Calculated properties

According to DFT-HSE06, BeHg$_2$Zn$_2$S$_5$ in R3m has a calculated minimum direct band gap of 1.737 eV. When WSe2 (P63/mmc) is measured, the smallest direct gap is 1.69 eV (as the energy of the A exciton, extrapolated to 0 K, by reflectance contrast spectroscopy, on a flake 20 nm thick). According to DFT-HSE06, 2H-tungsten(IV) selenide has a calculated minimum direct band gap of 1.944 eV. According to GW (G0W0@HSE06), BeCd$_2$Te$_3$ in P3m1 (same cell size and shape as BeZn$_2$Te$_3$) has a calculated minimum direct band gap of 2.902 eV. At the DFT-HSE06 level, Cs3H2F in P-3m1 shows a calculated minimum direct band gap of 3.931 eV. At the DFT-HSE06 level, RbCaAt$_3$ in P6$_3$/mmc (same cell size and shape as CsCaAt$_3$) shows a calculated minimum direct band gap of 3.306 eV. According to DFT-HSE06, palladium diphosphide in C2/c ([001] axis strained uniaxially by -1.6%) has a calculated minimum direct band gap of 1.529 eV, a total energy per atom referenced to zero strain of 4.298 meV atom⁻¹ and a σ$_{uniaxial}$ (tensile > 0) of -5.098 GPa. At the LDA (VWN) level, Cs$_2$SrF$_4$ in I4/mmm (pressure: 1 GPa) shows a calculated minimum direct band gap of 5.535 eV. As measured, Bi2Te1.5S1.5 (alloy, R-3m) has a band gap of 0.2 eV (ARPES at 10-80 K). At the rVV10 level, Bi4Te3S3 in Pmn21 shows a calculated minimum direct band gap of 0.781 eV. According to DFT-HSE06, CaZn$_3$SeTe$_3$ in R3m (+0.8% isotropic strain within the (0001) plane) has a calculated minimum direct band gap of 2.210 eV. At the PBE0-1/3 level, sulfurous anhydride in Aea2 (pressure: 2 GPa) shows a calculated minimum direct band gap of 6.564 eV. According to vdW-DF-cx, strontium selenate in I4$_1$/a (-0.75% isotropic strain within the (001) plane) has a calculated minimum direct band gap of 2.951 eV. Experiment gives unstrained GaPO4 (P3121) a band gap of 7.1 eV. At the DSH level, gallium(III) phosphate in I$\bar{4}$ (uniaxially strained by +1.5% along [110], zero transverse strain) shows a calculated minimum direct band gap of 9.989 eV. At the DFT-r2SCAN level, CdGa$_4$Sb$_4$Se in R3m shows a calculated minimum direct band gap of 0.395 eV. According to evGW0@r2SCAN, BaMgO$_2$ in P4/nmm has a calculated minimum direct band gap of 4.758 eV. At the DFT-r2SCAN level, Sc$_2$GaN$_3$ in P2$_1$/m (same cell size and shape as Sc$_2$InN$_3$) shows a calculated minimum direct band gap of 1.302 eV. At the optB88-vdW level, ScGaAl$_2$N$_4$ in Pmm2 shows a calculated minimum direct band gap of 2.791 eV.